Simulation summary

* Ga3AlP3As (Cm), -1.5% biaxial strain in the (010) plane: DFT (PBE) V/N 21 Å³ per atom
* Sn2WSiO8 (R3m), at 1 GPa: PET-MAD-S 1.6 (machine-learned potential) V/N 26 Å³ per atom
* cubic BaTiO<sub>3</sub> (Pm-3m, cubic), at 4 GPa, started as Pm-3m: DFT (PBEsol) V/N 12 Å³ per atom; vs experiment: BaTiO3 (Pm-3m) at ambient pressure: volume 12.89 Å³/atom (diffraction)
* cubic VO: DFT (PBEsol) V/N 9 Å³ per atom; vs experiment: volume 8.57 Å³/atom (diffraction)